A N-on-O substitution (NO) (next to 2 Hf and 1 Sn) in HfSnO4 (space group I41md) (with 12.5% nitrogen) was studied in r2SCAN+rVV10 (remark: doubtful), where its calculated widest band gap in the vicinity of the Fermi level equals 1.322 eV.
Mg2GeSiO6 (space group R3) was studied in PBEsol+D3(BJ), where its calculated widest band gap in the vicinity of the Fermi level equals 4.851 eV and its calculated energy of the lowest unoccupied state relative to the highest occupied state equals 4.851 eV.
Within hybrid DFT (HSE06), GaAl4As5 (space group Cm) is found to have a calculated widest band gap in the vicinity of the Fermi level of 2.366 eV and a calculated energy of the lowest unoccupied state relative to the highest occupied state of 2.366 eV.
Within hybrid DFT (HSE06), HfTeF2 (space group P4/mmm) is found to have a calculated widest band gap in the vicinity of the Fermi level of 0.631 eV and a calculated energy of the lowest unoccupied state relative to the highest occupied state of 0.631 eV.
A Ta-on-Ti substitution (TaTi) (site 2 of 2) in ZrTi3O8 (space group C222) (with 16.7% tantalum) was studied in PBEsol0, where its calculated widest band gap in the vicinity of the Fermi level equals 3.658 eV and its calculated energy of the lowest unoccupied state relative to the highest occupied state equals 0.000 eV.
A N-on-O substitution (NO) (3-fold site) in ScHO2 (space group Cmc21) (with 12.5% nitrogen) was studied in rev-vdW-DF2, where its calculated widest band gap in the vicinity of the Fermi level equals 3.185 eV and its calculated energy of the lowest unoccupied state relative to the highest occupied state equals 0.534 eV.
Within hybrid DFT (HSE06), 2H-WS2 (space group P63/mmc) (under +2.4% of biaxial strain in the (0001) plane) is found to have a calculated widest band gap in the vicinity of the Fermi level of 1.302 eV and a calculated energy of the lowest unoccupied state relative to the highest occupied state of 1.302 eV. In the lab, unstrained WS2 (P63/mmc) shows a band gap of 1.4 eV (indirect, bulk).
Within HSE06+D3(BJ), a neutral O self-interstitial (O_i) in HfZrTi2O8 (space group Pmm2) (calculated in a cell of 48 atoms) (remark: doubtful: the cells may differ in a second way, such as a distortion that only some of them made, so their differences needn't come from the stated change) is found to have a calculated widest band gap in the vicinity of the Fermi level of 3.951 eV and a calculated energy of the lowest unoccupied state relative to the highest occupied state of 3.951 eV.
Within HSE06@PBE, Mo2Se3Te (space group P3m1) is found to have a calculated widest band gap in the vicinity of the Fermi level of 1.045 eV and a calculated energy of the lowest unoccupied state relative to the highest occupied state of 1.045 eV. Measurements on Mo2Se3Te (alloy, P63/mmc) find an optical gap of 1.42 eV (1 layer, photoluminescence peak).
Within RPBE, GeSi2N4 (space group Cc) is found to have a calculated widest band gap in the vicinity of the Fermi level of 3.314 eV and a calculated energy of the lowest unoccupied state relative to the highest occupied state of 3.314 eV.
Al8As7Sb (space group C2) was studied in r2SCANh, where its calculated widest band gap in the vicinity of the Fermi level equals 2.074 eV and its calculated energy of the lowest unoccupied state relative to the highest occupied state equals 2.074 eV.
A neutral Li interstitial in AlN (space group F-43m) (32-atom cell) was studied in DFT (PBEsol), where its calculated widest band gap in the vicinity of the Fermi level equals 3.116 eV and its calculated energy of the lowest unoccupied state relative to the highest occupied state equals 0.000 eV. Measurements on undoped AlN (zincblende, F-43m) find a band gap of 5.4 eV (298 K).